Simulation summary

Compound & Space group & System & Method & Remark & Computed E_gap [eV] & measured \\
\hline
FeO4 & I-42m & - & GLLB-SC & - & 1.8 & - \\
CClN & I4mm, no. 107 & - & r²SCAN+D3(BJ) & - & 6.0 & - \\
AgF2H & R-3m, no. 166 & (0001) in-plane biaxial strain of +2% & HSE06 & - & 3.5 & - \\
Ag2PbS3 & Cc & - & r2SCAN & doubtful: the gap is so narrow that the bands may be crossed or inverted & 0.0 & - \\
C2N2O2Se & Pnma, no. 62 & under 1 GPa & PBE0-1/3 & - & 4.5 & - \\
TaV3Au8 & Immm, no. 71 & - & HISS & - & 0.0 & - \\
Hf2ZrSe5Te & P3m1, no. 156 & - & LDA & - & 0.0 & - \\
V3Se & I-42m & +1.5% uniaxial strain along [001] & HSE06 & - & 0.0 & - \\
Ta5CoRu5Pt & Imm2 & +6.75% shear strain between [010] and [001] & r2SCAN & - & 0.0 & - \\
Zr3In2S6 & C2/m, no. 12 & (010) in-plane biaxial strain of -2.25% & PBEsol & - & 0.0 & - \\
Nb16CuPt & Cmmm & +2.4% biaxial strain in the (010) plane, other dimensions held & HSE06 & - & 0.0 & - \\
ScBiSe3 & P2_1/m, no. 11 & - & MGGAC & - & 1.4 & - \\
scheelite-type PbWO4 & I4_1/a, no. 88 & - & PBEsol & - & 3.1 & band gap 3.9 eV (scheelite) \\
Rb2SnCl6 & Fm-3m & on the lattice of K2SnCl6 & HSE06@PBE & - & 3.8 & unstrained Rb2SnCl6 (Fm-3m): optical gap 4.42 eV (powder, diffuse reflectance) \\
Sn2GeSeTe2 & P3m1, no. 156 & - & HSE06 & - & 0.6 & - \\
Hf2TiNiSi4 & Pmm2 & - & HSE06 & - & 0.0 & - \\